intermetallic Hf$_{2}$TiMnAl$_{3}$ in P6mm / MACE-MPA-0 (machine-learned potential) (remark: without LO-TO splitting) / ω$_{max}$(Γ): 385 cm⁻¹
La2CuSi in Pmm2 / WC / theoretical bandgap: 0.00 eV
Mg2SeTe in P3m1, at 6 GPa / DFT-HSE06 / theoretical smallest direct gap: 2.925 eV
IrRhAl4 in C2/m / MS0 / electronic DOS in a window of about ±0.2 eV centered on the Fermi energy: 0.196 states/eV per atom
indium gallium nitride InGa$_{4}$N$_{5}$ in I$\bar{4}$ / HISS+SOC / theoretical bandgap: 3.13 eV [observed: In0.20Ga0.80N (alloy, P63mc): band gap 2.4 eV (film, 298 K, n-type, corrected for Fermi energy using interpolated electron mass, resonant Raman scattering)]
ZrPbO4 in I-4m2 / DFT-PBEsol / modulus of rigidity (Hill average): 23.53 GPa / E$_{Hill}$: 67.08 GPa / elastic stiffness coefficient c$_{11}$: 241.8 GPa / elastic stiffness coefficient c$_{12}$: 90.39 GPa / elastic stiffness coefficient c$_{13}$: 123.1 GPa
InAl$_{4}$Sb$_{2}$P$_{3}$ in Cm / DFT-PBEsol / electron band mass: 0.35 m_e
niobium boride NbB$_{4}$ in Immm / MS-PBEl / E$_{form}$: -0.08 eV/atom
Sr$_{2}$AuO$_{2}$I in R$\bar{3}$m / DFT-PBEsol / volume per atom: 24.1 Å³/atom
Ag2CdSnSe4 in I-42m, +4.5% biaxial strain in the (110) plane / GAM (remark: without LO-TO splitting) / ω$_{max}$(Γ): 194 cm⁻¹
Cd$_{3}$Be$_{3}$S$_{5}$Te in P3m1 / r²SCAN+D4 / electronic DOS in a window of about ±0.4 eV centered on the Fermi energy: 0.043 states/eV per atom
intermetallic Ti$_{6}$AgGa in P$\bar{6}$m2 / LDA+SOC (remark: doubtful: the average over energy may be far from the value at the Fermi level itself, and can even change the other way) / electronic DOS in a window of about ±0.2 eV centered on the Fermi energy: 1.512 states/eV per atom
In3AlSb3As in Cm, -1.5% uniaxial strain along [100] / DFT-r2SCAN / volume per atom: 31.6 Å³/atom
Au$_{4}$SnGe$_{3}$As$_{4}$ in P1 / DFT-HSE06 / volume per atom: 22.7 Å³/atom
full-Heusler MnCo$_{2}$Al, under biaxial strain of +0.8% in the (001) plane / DFT-r2SCAN / electronic DOS in a window of about ±0.2 eV centered on the Fermi energy: 0.591 states/eV per atom / average band velocity magnitude at E$_{F}$: 1.877 10⁵ m/s / degree of spin polarisation around E$_{F}$: 26.31 % / maximum local spin moment: 2.935 μ_B / strain energy E$_{s}$: 1.225 meV per atom / mean in-plane stress σ$_{∥}$ (positive = tensile): 2.160 GPa
rock-salt SnTe, +3% axial strain along [110] at fixed cross-section / DFT-HSE06 / theoretical bandgap: 0.18 eV [observed: unstrained SnTe (rock salt, Fm-3m): band gap 0.18 eV]
barium magnesium arsenide Ba$_{3}$Mg$_{2}$As$_{4}$ in C2/m / DFT-HSE06 / theoretical bandgap: 0.20 eV
intermetallic Pd$_{2}$In$_{3}$ in P$\bar{3}$m1, under biaxial strain of -2.4% in the (0001) plane / TM (remark: doubtful: the k-mesh, or the interpolation on it, may be too coarse) / strain energy E$_{s}$: 15.51 meV per atom / mean in-plane stress σ$_{∥}$ (positive = tensile): -5.457 GPa
intermetallic PdCd in Pnma / DFT-PBEsol / E$_{form}$: -0.35 eV/atom
Y$_{2}$OS$_{2}$ in Cmc2$_{1}$ / rVV10 / modulus of rigidity (Hill average): 43.02 GPa / E$_{Hill}$: 111.7 GPa / ν (Hill average): 0.298 / polycrystalline P-wave velocity: 5.890 km s⁻¹ / polycrystalline shear wave velocity: 3.161 km s⁻¹
Cs2 F6 Na1 Rh1 in #225 / DFT-PBEsol (remark: without LO-TO splitting) / ω$_{max}$(Γ): 510 cm⁻¹
Hf2CoCuGe2 in P3m1 / HISS+SOC / theoretical bandgap: 0.00 eV
zinc-blende AlAs in F-43m, +1% biaxial strain in the (111) plane / GFN1-xTB (tight binding) / strain energy E$_{s}$: 1.671 meV per atom / mean in-plane stress σ$_{∥}$ (positive = tensile): 1.232 GPa
Rb$_{4}$KAgTe$_{2}$H$_{2}$ in I4/mmm / PET-MAD-S 1.6 (machine-learned potential) (remark: doubtful: the cell and its end members may not have kept one structure) / ΔH$_{mix}$ relative to Rb$_{2}$KTeH (P4/mmm) and Rb$_{2}$AgTeH (P4/mmm): -46.65 meV per atom